LuNiPb [P63mc], pressurized to 8 GPa
functional: DFT-r2SCAN
calculated bandgap energy: 0.00 eV

CuF5Hg [C2/m]
functional: DFT-r2SCAN
calculated bandgap energy: 0.00 eV

TiS3 [P21/m], +4.5% shear strain between [010] and [001]
functional: r²SCAN50
calculated bandgap energy: 3.51 eV
measured: unstrained TiS3 (P21/m): band gap 1.07 eV (optical absorption)

SrZrSeO6 [P312]
functional: DFT-PBEsol
calculated bandgap energy: 1.99 eV

BiSc5Se4 [Immm], (001) plane strained biaxially by +1%, remaining dimensions unchanged
functional: DFT-HSE06
calculated bandgap energy: 0.00 eV

Bi4InSe7 [P-3m1]
functional: HSE06+D3(BJ)
calculated bandgap energy: 0.00 eV

Sc2InGaN4 [Pm]
functional: DFT-PBEsol
calculated bandgap energy: 1.51 eV

seleninyl fluoride (SeOF2) [P21/m]
functional: HSE06+D3
calculated bandgap energy: 5.76 eV